First-principles data

crystal & space group & case & functional & volume [Å³/atom] & expt. \\
\hline
Pd (palladium) & Fm-3m, no. 225 & -1.5% biaxial strain in the (111) plane & GFN1-xTB (tight binding) & 15.7 & unstrained Pd (Fm-3m): volume 14.75 Å³/atom (diffraction) \\
AlNaSe2 & C2, no. 5 & +2.4% uniaxial strain along [010] & DFT (r2SCAN) & 37.5 & unstrained AlNaSe2 (C2/c): volume 24.88 Å³/atom (diffraction) \\
CaSnO3 & R-3 & +1% biaxial strain in the (0001) plane & DFT (PBEsol) & 13.5 & unstrained CaSnO3 (R-3): volume 13.29 Å³/atom (diffraction) \\
Zn2HgMg2Se5 & I-4m2, no. 119 & - & DFT (PBEsol) & 25.1 & - \\